{"formula": "C2H16Ga9N", "sg": "No. 4", "xc": "PET-OMat-S+D3(BJ) (machine-learned potential)", "B_0 [GPa]": 8}
{"formula": "UPd2Al3", "sg": "No. 191", "xc": "r²SCAN", "remark": "not the ground state", "B_0 [GPa]": 125, "measured": "bulk modulus 159 GPa (powder, 295 K, synchrotron XRD in diamond anvil cell)"}
{"formula": "Hf6NiAs2", "sg": "No. 189", "xc": "SevenNet-l3i5 (machine-learned potential)", "B_0 [GPa]": 123}
{"formula": "TaZnAl2", "sg": "No. 123", "xc": "SevenNet-l3i5 (machine-learned potential)", "B_0 [GPa]": 125}
{"formula": "BaLuTe2F", "sg": "No. 123", "xc": "LDA", "B_0 [GPa]": 58}
{"formula": "ScCoCuSn", "sg": "F-43m", "xc": "r²SCAN", "B_0 [GPa]": 134}
{"formula": "RbScTe2", "sg": "No. 166", "xc": "AM05", "B_0 [GPa]": 30}
{"formula": "Ca2MgAuN", "sg": "No. 123", "xc": "LDA", "B_0 [GPa]": 76}
{"formula": "L12 Ni3Fe", "xc": "r²SCAN", "B_0 [GPa]": 210}
{"formula": "In4SnSb2Se", "sg": "No. 121", "xc": "vdW-DF-C09", "B_0 [GPa]": 40}
{"formula": "Sr2BiSbO6", "sg": "No. 148", "xc": "MACE-MPA-0 (machine-learned potential)", "B_0 [GPa]": 117}
{"formula": "KPbF3", "sg": "No. 221", "xc": "SevenNet-l3i5 (machine-learned potential)", "B_0 [GPa]": 42}
{"formula": "LuCuHgAs2", "sg": "No. 156", "xc": "PET-MAD-S 1.6 (machine-learned potential)", "B_0 [GPa]": 66}
{"formula": "Mn5B6", "sg": "Cmmm", "case": "spins ferromagnetic", "xc": "PBEsol", "B_0 [GPa]": 273}
{"formula": "BaGa", "sg": "No. 2", "xc": "PBEsol", "B_0 [GPa]": 27}
{"formula": "Li2CaAg2Sb2", "sg": "R-3m", "xc": "PET-OMAD-S (machine-learned potential)", "B_0 [GPa]": 47}
{"formula": "MnAu2Ga", "sg": "No. 225", "case": "fixed MnRh2Ga cell", "xc": "r²SCAN", "B_0 [GPa]": 291}
{"formula": "CdWN2", "sg": "P63/mmc", "case": "on the lattice of ZnWN2", "xc": "HSE06", "B_0 [GPa]": 471}
{"formula": "Fe5Co3", "sg": "No. 139", "xc": "r²SCAN", "B_0 [GPa]": 205}
{"formula": "Ba2CaUO6", "sg": "No. 225", "xc": "PBEsol", "B_0 [GPa]": 106}
{"formula": "MnCo2Al3", "sg": "No. 139", "xc": "PET-OMat-S (machine-learned potential)", "B_0 [GPa]": 161}
{"formula": "NiPt2AgAl4", "sg": "No. 47", "xc": "MACE-MPA-0 (machine-learned potential)", "remark": "doubtful: it relaxed to a cell whose proportions differ from the given one's by over 8%", "B_0 [GPa]": 159}
{"formula": "ZrTiW2C3", "sg": "Cm", "xc": "PET-OMat-S (machine-learned potential)", "B_0 [GPa]": 232}
{"formula": "Hf2NbVN4", "sg": "P-1", "case": "P-1 order with 80% unlike pairs", "xc": "PET-MAD-S 1.6 (machine-learned potential)", "B_0 [GPa]": 248}
{"formula": "La2CdS4", "sg": "No. 227", "xc": "SevenNet-0 (machine-learned potential)", "B_0 [GPa]": 48}
{"formula": "BaLaTi2O5", "sg": "No. 123", "xc": "PBEsol", "B_0 [GPa]": 163}
{"formula": "LiMgAg2Au3", "sg": "No. 5", "xc": "PBEsol", "B_0 [GPa]": 92}
{"formula": "CCl2OS", "sg": "No. 14", "xc": "SevenNet-l3i5+D3(BJ) (machine-learned potential)", "remark": "doubtful: it relaxed to a cell whose proportions differ from the given one's by over 8%", "B_0 [GPa]": 6}
{"formula": "AuScO2", "sg": "R-3m", "xc": "B3LYP", "B_0 [GPa]": 139}
{"formula": "Mg2NbO3", "sg": "No. 12", "xc": "MACE-MPA-0 (machine-learned potential)", "B_0 [GPa]": 181}
{"formula": "TiTe2", "sg": "No. 205", "xc": "r2SCAN+D3(BJ)", "B_0 [GPa]": 59, "measured": "TiTe2 (1T, CdI2-type trigonal, P-3m1): bulk modulus 28.6 GPa (powder, high-pressure synchrotron XRD)"}
{"formula": "Sc2Al2GaN5", "sg": "No. 166", "xc": "PBEsol0", "B_0 [GPa]": 254}